DFT results

formula	symmetry	case	lab value	functional	remark	IP [eV]
Ge2SSe	-	neutral sulfur antisite on the selenium site in a sheet, simulation box of 32 atoms	-	HSE06	-	5.00
NaLiSe (110)	F-43m	4.6 Å thick	-	HSE06@PBE	doubtful: the cells may differ in a second way, such as a distortion that only some of them made, so their differences needn't come from the stated change	4.94
InGa7Se5S3	-	sheet	-	HSE03	-	6.34
zinc-blende AlSb (110)	-	4.4 Å thick	ionisation energy 5.22 eV ((110) face)	HSE06@PBE	-	5.46